Simulation summary

Formula  Symmetry  Case  Method  Remark  Result  experiment
TaW2Mo2  R-3m  (10-11) surface, 11.2 Å film  HISS  doubtful: it includes the strain energy of another functional's geometry  surface energy γ 4.23 J/m²  -
AlNiPt2Co2  -  (110)-cut slab, roughly 8 angstroms thick  DFT-LDA  -  E_vac − EF 5.07 eV  -
CuCoMo2Nb2Ti2  P-4m2  -  HISS  -  net magnetization 0.15 Bohr magnetons per atom  -
GaInAs2  Amm2  -  HSE06 hybrid DFT  -  electronic density of states near the Fermi level (within about 0.4 eV) 0.280 states/eV per atom  -
tetragonal CuZr2 (110) surface  -  6.8 Å slab  DFT (PBEsol)  -  surface energy γ 1.92 J/m²  -
Lu2Si2O7  C2/m  Ir substituting for Lu, 1 in 6  DSH  -  calculated largest energy gap near the Fermi level 6.708 eV; calculated ε(lowest unoccupied) − ε(highest occupied) 6.708 eV  undoped Lu2Si2O7 (C2/m): optical gap 7.15 eV (10 K, exciton peak in synchrotron VUV luminescence excitation)
GaAgTe2 (11-20) surface  R3m  6.7 Å slab  HSE06 hybrid DFT  -  calculated band gap Eg 1.08 eV  bulk GaAgTe2 (chalcopyrite, I-42d): band gap 1.32 eV (298 K, direct)
Ga4SnS7  Pc  -  HSE06 hybrid DFT  doubtful: it includes the strain energy of another functional's geometry  formation enthalpy -0.73 eV/atom  -
Al2GaAs3  P3m1  germanium substituting for arsenic (Ge_As) (next to 1 Al and 3 Ga), 1/12 substitution  DFT (PBEsol)  doubtful  total spin moment per cell 0.084 μB; highest spin magnetic moment among all atomic sites 0.007 μB  -
NiTiSi2  -  (100)-cut slab, thickness ≈ 11 Å, indices referred to the ordered cell  TM  -  calculated band gap Eg 0.00 eV  -
FeY2C2 (001) surface  C2/m  16.9 Å slab  DFT (PBEsol)  -  E_vac − EF 2.44 eV  -
InPt2U2  P42/mnm  -  r2SCAN meta-GGA  -  electronic density of states near the Fermi level (within about 0.4 eV) 1.182 states/eV per atom; electron spin polarization in an energy window around EF 38.75 %; highest spin magnetic moment among all atomic sites 2.071 μB  -
V2MgP2O10  C2/m  -  r2SCAN meta-GGA  -  lattice parameter a 8.829 Å; unit cell dimension b 6.365 Å; lattice parameter c 6.353 Å  -
Ti2ScBa3O9  P-3m1  neutral nitrogen at an interstitial site (N_i), 30-atom simulation cell  r2SCAN meta-GGA  -  electronic density of states near the Fermi level (within about 0.4 eV) 0.001 states/eV per atom; total spin moment per cell 1 μB; highest spin magnetic moment among all atomic sites 0.374 μB  -
AgAu  P-3m1  neutral gold-on-silver antisite (Au_Ag), 36-atom simulation cell  DFT (PBEsol)  doubtful  electronic density of states near the Fermi level (within about 0.4 eV) 0.341 states/eV per atom  -
CoSe2  Fd-3m  (001) surface, 11.9 Å film  v2-sregTM  -  electronic density of states near the Fermi level (within about 0.2 eV) 0.674 states/eV per atom  -
AcKCl4  P4/mmm  neutral hydrogen at an interstitial site (H_i), 24-atom simulation cell  HISS  -  calculated largest energy gap near the Fermi level 5.543 eV; calculated ε(lowest unoccupied) − ε(highest occupied) 5.543 eV; total spin moment per cell 1 μB; highest spin magnetic moment among all atomic sites 0.910 μB  -
VTi2CN2  I4mm  oxygen substituting for carbon (O_C), 1/5 substitution  DFT (PBEsol)  -  energy of substitution -3.58 eV  -
Pt2Rh5CoV4  C2/m  -  optPBE-vdW  -  formation enthalpy -0.38 eV/atom  -
Ni3VSe4  P-43m  -  DFT-LDA  -  electronic density of states near the Fermi level (within about 0.4 eV) 0.857 states/eV per atom  -
Rh2ScSi2 (100) surface  I4/mmm  7.9 Å slab  r2SCAN meta-GGA  -  electronic density of states near the Fermi level (within about 0.2 eV) 0.488 states/eV per atom  -
Sn2GeSi  P-3m1  -  MACE-MPA-0 (machine-learned potential)  -  arithmetic mean of the Voigt and Reuss shear moduli 19.77 GPa; Young's modulus (Voigt–Reuss–Hill average) 52.40 GPa; C11 63.26 GPa; C12 32.75 GPa; C13 40.92 GPa; C33 118.8 GPa  -
GaAsS3Se  P1  -  HSE06 hybrid DFT  -  calculated largest energy gap near the Fermi level 2.489 eV; calculated ε(lowest unoccupied) − ε(highest occupied) 2.489 eV  -
CuAu5  P-62m  -  r2SCAN meta-GGA  -  electronic density of states near the Fermi level (within about 0.4 eV) 0.311 states/eV per atom  -